{"compound": "Hg4STe3", "space_group": "P3m1", "method": "MACE-MPA-0 (machine-learned potential)", "ΔH_f [eV per atom]": -0.15}
{"compound": "Ga3Al2Sb5", "space_group": "R3m", "method": "DFT (PBEsol)", "cell volume per atom [Å^3/atom]": 28.8}
{"compound": "Cd2HgS2Te", "space_group": "P3m1", "method": "BEEF-vdW", "cell volume per atom [Å^3/atom]": 30.4}
{"compound": "Ge2Si", "space_group": "Imm2", "system": "-4.5% uniaxial strain along [001], other dimensions held", "method": "Tersoff (force field)", "E_strain [meV/atom]": 20.07, "uniaxial tensile stress (negative in compression) [GPa]": -6.697}
{"compound": "Sc2CuAgSn2S6", "space_group": "Cm", "method": "hybrid DFT (HSE06)", "ΔH_f [eV per atom]": -1.08}
{"compound": "Na6OTe2", "space_group": "P-3m1", "method": "DFT (PBEsol)", "cell volume per atom [Å^3/atom]": 23.1}
{"compound": "beta-BaZrP2O8", "method": "MS-PBEl", "cell volume per atom [Å^3/atom]": 15.7}
{"compound": "ScAgZnAl", "space_group": "F-43m", "system": "+2% biaxial strain in the (001) plane", "method": "hybrid DFT (HSE06)", "lowest ω_opt(Γ) (< 0 if imaginary) [cm^-1]": 117.5}
{"compound": "TiTe2Se", "space_group": "P2_1/m", "method": "HSE06+D3(BJ)", "cell volume per atom [Å^3/atom]": 22.5}
{"compound": "TiHfAu", "space_group": "P-3m1", "method": "DFT (PBEsol)", "cell volume per atom [Å^3/atom]": 17.6}
{"compound": "TiIn6", "space_group": "Fm-3m", "system": "on the lattice of ZrIn6", "method": "DFT-LDA", "D(E) averaged from about 0.2 eV below to about 0.2 eV above E_F [states/eV per atom]": 0.628}
{"compound": "InCdBiBr2Cl4", "space_group": "C2", "method": "PET-OMAD-S (machine-learned potential)", "ΔH_f [eV per atom]": -0.96}
{"compound": "wurtzite CdO", "system": "started as Cmc21", "method": "SevenNet-0 (machine-learned potential)", "cell volume per atom [Å^3/atom]": 17.0, "measured": "CdO (Fm-3m): volume 12.94 Å³/atom (diffraction)"}
{"compound": "InAlB2P4", "space_group": "Pmm2", "method": "evGW0@PBEsol", "theoretical smallest direct gap [eV]": 1.151}
{"compound": "Na2ZnSiS2Se2", "space_group": "Fmm2", "method": "hybrid DFT (HSE06)", "m_e* [m_e]": 0.24}
{"compound": "Zn3STe2", "space_group": "Imm2", "method": "DFT-LDA", "theoretical smallest direct gap [eV]": 0.848}
{"compound": "Y3ScC2Te2", "space_group": "P3m1", "method": "rMS-RPBEl", "D(E) averaged from about 0.2 eV below to about 0.2 eV above E_F [states/eV per atom]": 0.150}
{"compound": "NaLi2MoF6", "space_group": "R-3", "system": "+3% uniaxial strain along [0001]", "method": "optB88-vdW", "maximum local spin moment [μB]": 2.540}
{"compound": "Co2B", "space_group": "I4/mcm", "system": "+1.6% biaxial strain in the (001) plane", "method": "hybrid DFT (HSE06)", "lowest ω_opt(Γ) (< 0 if imaginary) [cm^-1]": -616.5}
{"compound": "Mg5Se2Te3", "space_group": "I-4m2", "method": "DFT (PBEsol)", "remark": "without LO-TO splitting", "highest phonon wavenumber at q = 0 (without LO–TO splitting) [cm^-1]": 296}
{"compound": "NaSe", "space_group": "P-62m", "method": "DFT (r2SCAN)", "mass density [g cm⁻³]": 3.366, "average nearest-neighbour interatomic distance [Å]": 2.798, "lattice parameter along the a axis [Å]": 7.919, "unit-cell edge length c [Å]": 5.557, "first-shell ⟨d⟩ at the Se site [Å]": 2.632, "measured": "NaSe (Li2O2 type, P63/mmc): density 3.35 g/cm³"}
{"compound": "Pb2O3", "space_group": "P2_1/c", "system": "+1% uniaxial strain along [100]", "method": "DFT (PBEsol)", "remark": "without LO-TO splitting", "highest phonon wavenumber at q = 0 (without LO–TO splitting) [cm^-1]": 547}
{"compound": "VTa2", "space_group": "I4/mmm", "method": "DFT (PBEsol)", "phonon-induced electrical resistivity parallel to the basal plane at room temperature [μΩ cm]": 20.30, "c-axis electron-phonon resistivity at room temperature [μΩ cm]": 29.80, "electron-phonon coupling constant λ": 1.067, "electron mean free path (EMFP) at room temperature [nm]": 2.317}
{"compound": "Ca2Y2AgAuTe6", "space_group": "Amm2", "system": "-2% biaxial strain in the (001) plane", "method": "HSEsol", "theoretical smallest direct gap [eV]": 1.259}